Simulation summary

LiFe5Pd2N2 (I4/mmm, tetragonal) by r2SCAN => atomic volume 11 Å³ per atom
YFe2S4 (P-1, triclinic) by r2SCAN => largest atom-resolved magnetic moment 3.51 μB, magnetisation μ0M 0.00 T, FM stabilisation energy against the most favourable competing order -113 meV per magnetic atom
CdPoO3 (Pna2_1, orthorhombic) by PBEsol => computed direct band gap 2.66 eV
NaCaBiO3 (P3_1, trigonal) by r2SCAN+rVV10 => volumetric mass density 6.17 g/cm^3, energy relative to competing phases 29 meV atom⁻¹, crystal binding energy relative to isolated atoms 4.49 eV/atom
Ce2CoCu3Si4 (P42/nnm) by r2SCAN => magnetization M 0.0 μB per atom
TiVGe (P4/nmm, tetragonal) by r2SCAN => volumetric mass density 6.35 g/cm^3, crystal binding energy relative to isolated atoms 5.04 eV/atom, electronic density of states at the Fermi level N(EF) 0.56 per eV per atom
MgHfS3 (R-3, rhombohedral) by HSE06 => computed bandgap 2.7 eV
CsOH·2H2O (P4mm), compare: structure by PBE => DFT-PBE atomic volume 12.15 Å³ per atom, formation energy ΔEf at the Perdew–Burke–Ernzerhof level -1.165 eV/atom [observed: CsH5O3 (Pca21): volume = 11.31 Å³/atom (diffraction)]